SrCaS4 [P2/c]
functional: DFT-LDA
V/N: 23.0 Å^3/atom

Li2LaGaO4 [I-42m], same cell size and shape as Li2LaAlO4
functional: GAM
lowest zone-center optical phonon frequency (negative if imaginary): 146.1 1/cm
orientationally averaged electronic relative permittivity ε_r,∞: 3.948
n_avg (long-wavelength limit, mean over directions): 1.987
birefringence Δn (n_e − n_o): -0.001

orthorhombic YInO3
functional: HSE06 hybrid DFT
lowest zone-center optical phonon frequency (negative if imaginary): 56.07 1/cm

SiSe2 [I-42d], +2.4% biaxial strain in the (001) plane
functional: r2SCAN meta-GGA
V/N: 27.0 Å^3/atom
experiment: unstrained SiSe2 (Ibam): volume = 28.25 Å³/atom (diffraction)

Sn7C [P-43m], applied [001]–[110] shear of +4.5%
functional: PET-MAD-S 1.6 (machine-learned potential)
energy difference ΔE with respect to the unstrained lattice: 5.039 meV atom⁻¹
shear stress τ: 1.187 GPa

Na7LiTe4 [P-43m]
functional: DFT (PBEsol)
ρ: 3.057 g/cm3
mean nearest-neighbour distance: 3.075 Å
lattice parameter a: 7.169 Å
mean separation ⟨d⟩ between lithium and its 4 closest neighbors: 3.014 Å
mean separation ⟨d⟩ between sodium and its 4 closest neighbors: 3.118 Å

SnTiS2Se2 [C2]
functional: DFT (PBEsol)
formation energy per atom: -0.59 eV atom⁻¹

YSc2InN4 [P4/mmm], (001) biaxial strain, ε = +2%
functional: DFT-LDA
V/N: 12.5 Å^3/atom